{"formula": "vacancy-ordered double perovskite rubidium hexabromostannate", "sg": "#225", "xc": "GW (G0W0@PBEsol)", "calculated VBM–CBM gap [eV]": 3.18}
{"formula": "hexagonal MoV₂B₆", "sg": "#191", "case": "neutral vacancy on the Mo sublattice, pure-element reservoirs, 54-atom supercell", "xc": "r2SCAN-L", "remark": "doubtful: it includes the strain energy of another functional's geometry", "defect formation energy [eV]": -0.01}
{"formula": "tetragonal Mg₂BaAs₂", "sg": "#139", "case": "(100) face, film thickness 4.3 Å", "xc": "DFT-LDA", "ionization potential (IP) [eV]": 3.94}
{"formula": "orthorhombic Cu₃Sr₂S₂O₃", "sg": "#44", "xc": "MACE-MPA-0 (machine-learned potential)", "remark": "doubtful: the cell and its end members may not have kept one structure", "excess enthalpy over a mechanical mixture of Immm Sr₂Cu₃O₅ and Immm Sr₂Cu₃S₅ [meV/atom]": 125.0}
{"formula": "Ga2TeS", "sg": "C2/m", "xc": "PET-OMAD-S+D3(BJ) (machine-learned potential)", "lowest zone-center optical phonon frequency (negative if imaginary) [cm⁻¹]": 49.82}
{"formula": "alpha-VBiPbO₅", "case": "neutral vacancy on the vanadium sublattice, pure-element reservoirs, 32-atom supercell", "xc": "DFT (PBEsol)", "defect formation energy [eV]": 12.51}
{"formula": "monoclinic RuTiScLiO₆", "sg": "#4", "xc": "DFT (PBEsol)", "DOS within ~0.4 eV of E_F [states/eV per atom]": 0.341, "electron spin polarization in an energy window around E_F [%]": -60.64}
{"formula": "tetragonal GaMnGe", "sg": "#129", "case": "Li dopant on a Ga site, site fraction 1/8", "xc": "PBEsol+DMFT", "long-time d-shell moment in the paramagnet (maximum over sites) [μB]": 2.600, "largest instantaneous d-shell moment m_inst [μB]": 3.025}
{"formula": "tetragonal Cs₅HF₄", "sg": "#87", "case": "neutral H self-interstitial, 30-atom supercell", "xc": "r2SCAN meta-GGA", "net magnetic moment of the simulation cell (spin only) [μB]": 1, "maximum local spin moment [μB]": 0.033}
{"formula": "monoclinic Sn₄Au₂Ni", "sg": "#12", "case": "(001) face, film thickness 11.5 Å", "xc": "HSE12s", "calculated VBM–CBM gap [eV]": 0.00}
{"formula": "PdN₂O₆", "case": "two-dimensional crystal", "xc": "HISS", "conduction band minimum below the vacuum level [eV]": 4.40}
{"formula": "lacunar spinel V₄GeSe₈", "xc": "HSE06 hybrid DFT", "maximum local spin moment [μB]": 1.624}
{"formula": "tetragonal Ga₂Co", "sg": "#139", "case": "(100) face, film thickness 4.0 Å", "xc": "r2SCAN+rVV10", "specific surface energy [J m-2]": 1.54}
{"formula": "monoclinic Sb₂AsS₂", "sg": "#12", "case": "Ir dopant on a Sb site (5-fold site), site fraction 1/12", "xc": "BEEF-vdW", "ΔE_sub [eV]": 0.85}
{"formula": "rhombohedral ordered AlP₀.₅As₀.₅", "sg": "#166", "case": "(112̄0) face, film thickness 3.6 Å", "xc": "SCAN+rVV10", "calculated smallest valence-to-conduction band gap at the same k-point [eV]": 0.524}
{"formula": "hexagonal Al₃Ir", "sg": "#194", "case": "In dopant on an Al site (3-fold site), In doping level: 16.7%", "xc": "rSCAN", "DOS within ~0.4 eV of E_F [states/eV per atom]": 0.218}
{"formula": "orthorhombic gallium (Ga)", "sg": "#63", "xc": "r2SCAN meta-GGA", "lattice parameter a [Å]": 2.787, "lattice constant b [Å]": 7.905, "cell parameter along the c axis [Å]": 3.286, "ρ [g cm⁻³]": 6.396, "mean distance to the closest neighbouring atom [Å]": 2.692, "minimum atomic pair distance r_min [Å]": 2.692, "experiment": "a = 2.9, b = 8.13, c = 3.17 Å (257 K, diffraction, on the paper's own axes); Ga (complex, Cmce): density 5.91 g/cm³ (298 K)"}
{"formula": "trigonal W₃NbSe₄Te₄", "sg": "#156", "case": "Mo dopant on a W site (site 2 of 3), site fraction 1/9", "xc": "r2SCAN+rVV10", "lattice parameter a [Å]": 3.458, "cell parameter along the c axis [Å]": 27.11, "average nearest-neighbor distance at the 6-coordinate dopant site [Å]": 2.636, "change in cell volume per atom [%]": 0.028}
{"formula": "cubic Al₁₂Ti", "sg": "#204", "xc": "r2SCAN meta-GGA", "cell volume per atom [Å³ per atom]": 16.9}
{"formula": "CaCuO2", "sg": "Cmmm", "xc": "HSE06 hybrid DFT", "DOS within ~0.4 eV of E_F [states/eV per atom]": 0.144}
{"formula": "CoRh", "case": "slab cut parallel to the (110) plane, ~9 Å slab cut parallel to {100} of the cubic parent structure, with Ni occupying the outermost Co sites", "xc": "HISS", "remark": "doubtful", "DOS within ~0.2 eV of E_F [states/eV per atom]": 0.342}
{"formula": "rock-salt GaN", "sg": "Fm-3m", "case": "Fe substituting for Ga, 1 in 27", "xc": "N12", "remark": "doubtful", "calculated largest spacing between adjacent energy levels near the Fermi level [eV]": 0.449, "experiment": "undoped GaN (hexagonal): band gap 3.51 eV (direct, extrapolated to 0 K)"}
{"formula": "trigonal BiIn₂NiPd", "sg": "#156", "case": "(112̄0) face, film thickness 6.7 Å", "xc": "MACE-MPA-0 (machine-learned potential)", "specific surface energy [J m-2]": 0.59}
{"formula": "tetragonal Cs₂TeI₄", "sg": "#139", "case": "(101) face, film thickness 12.9 Å", "xc": "r2SCAN meta-GGA", "specific surface energy [J m-2]": 0.07}
{"formula": "La2Y2LuP5", "sg": "C2/m", "xc": "HSE06 hybrid DFT", "calculated VBM–CBM gap [eV]": 0.00}
{"formula": "orthorhombic Hg₂CdS₂Se", "sg": "#36", "case": "(010) face, film thickness 3.6 Å", "xc": "PBEsol+D3(BJ)", "calculated smallest valence-to-conduction band gap at the same k-point [eV]": 1.511}
{"formula": "trigonal AlGeTe₃", "sg": "#162", "case": "two-dimensional crystal, thickness of 2 layers", "xc": "r2SCAN+D3(BJ)", "cleavage energy E_cl [J m-2]": 0.28}
{"formula": "chalcopyrite ZnSiP2", "sg": "I-42d", "case": "Ir substituting for Si, 1 in 10", "xc": "DFT-LDA", "remark": "doubtful: the moment doesn't fit the electron count, so bands are partly filled on this k-mesh", "net magnetic moment of the simulation cell (spin only) [μB]": 0.775, "maximum local spin moment [μB]": 0.221}
{"formula": "hexagonal dizirconium silicide (Zr₂Si)", "sg": "#189", "case": "(101̄0) face, film thickness 12.7 Å", "xc": "r2SCAN+SOC", "vacuum work function [eV]": 3.62}
{"formula": "Ir2CoAl", "sg": "P3m1", "xc": "MACE-MPA-0 (machine-learned potential)", "cell volume per atom [Å³ per atom]": 13.5}
{"formula": "rhombohedral PtNiO₃", "sg": "#148", "xc": "SOGGA11", "remark": "not the ground state", "maximum local spin moment [μB]": 1.511}
{"formula": "orthorhombic AlZn₂Pt₅", "sg": "#55", "xc": "HSE06 hybrid DFT", "remark": "doubtful: it includes the strain energy of another functional's geometry", "formation energy per atom [eV per atom]": -0.78}